First-principles data

Zr2Sn3S10 (P-3m1) was studied in rVV10, where its B_0 equals 37 GPa. Within PET-OMAD-S (machine-learned potential), Cu1 Pt1 Sr1 Zn1 (R3m) is found to have a B_0 of 63 GPa. Al1 Pt4 Ti1 (Cmmm) was studied in MACE-MPA-0 (machine-learned potential), where its B_0 equals 205 GPa. Ba2 O1 Rb1 Sb1 (P4/mmm) was studied in MACE-MPA-0 (machine-learned potential), where its B_0 equals 38 GPa. Within DFT (LDA), Ag1 In1 Mg1 (F-43m) is found to have a B_0 of 67 GPa. Co1 In1 Mn1 Ni1 (F-43m) was studied in PET-OMat-S (machine-learned potential), where its B_0 equals 144 GPa. Within PET-OMAD-S (machine-learned potential), BaAgGe3 (I4mm) is found to have a B_0 of 60 GPa. Bi1 F1 Te1 (P3m1) was studied in rVV10, where its B_0 equals 37 GPa. Cu1 In1 Ir1 Zr1 (F-43m) was studied in DFT-PBEsol, where its B_0 equals 170 GPa. Pt (P63/mmc) was studied in DFT-PBEsol, where its B_0 equals 288 GPa. In the lab, Pt (Fm-3m) shows a bulk modulus of 280.1 GPa (single crystal, adiabatic). Within MACE-MPA-0 (machine-learned potential), Al1 Hf1 Na1 O4 (I-4) is found to have a B_0 of 43 GPa. Cu1 Ni1 Ta1 Zn1 (F-43m) was studied in DFT-PBEsol, where its B_0 equals 196 GPa. Within DFT-PBEsol, AuGeAs (P3m1) is found to have a B_0 of 98 GPa. Cu1 Sc1 Se2 (P4/mmm) was studied in DFT-PBEsol, where its B_0 equals 90 GPa. Within DFT-PBEsol, Cs1 Ge1 S2 Se1 (P1) is found to have a B_0 of 11 GPa. Within DFT-PBEsol, C1 Fe1 Mg1 Ni2 (P4/mmm) is found to have a B_0 of 197 GPa.